CaCN2 [R-3m], +0.8% biaxial strain in the (0001) plane by PBEsol → mean electron mass 0.61 m_e
AlBN2 [P-4m2], +2% biaxial strain in the (110) plane by PBE (remark: doubtful) → mean electron mass 0.42 m_e
YAlN2 [P3m1] by PBEsol → mean electron mass 0.25 m_e
AlIn2P2As [I-4m2] by PBE+D3(BJ) → mean electron mass 0.09 m_e
KLaTe2 [R-3m] by PBEsol → mean electron mass 0.53 m_e
B3 beryllium sulfide, at 9 GPa by PBE+D4 → mean electron mass 0.35 m_e
ordered Mg0.5Hg0.5S [P-4m2], -1% uniaxial strain along [001] by revPBE → mean electron mass 0.17 m_e
ordered CdTe0.25S0.75 [Cm] by PBEsol → mean electron mass 0.08 m_e
CdGeN2 (cadmium germanium nitride) [R-3m], on the lattice of ZnGeN2 by PBE+rVV10L+U → mean electron mass 0.63 m_e
cubic boron arsenide, +1.6% biaxial strain in the (111) plane, other dimensions held by PBEsol → mean electron mass 0.30 m_e
zinc-blende cadmium selenide [F-43m] by AM05+U → mean electron mass 0.06 m_e; vs measured: CdSe (F-43m): electron mass = 0.119 m_e (film, doped, 10.5 nm, 4.2 K, cyclotron resonance)
ZnO (zinc oxide) [F-43m], at 5 GPa by PBEsol → mean electron mass 0.13 m_e; vs measured: ZnO (wurtzite, P63mc) at ambient pressure: electron mass = 0.28 m_e (isotropic)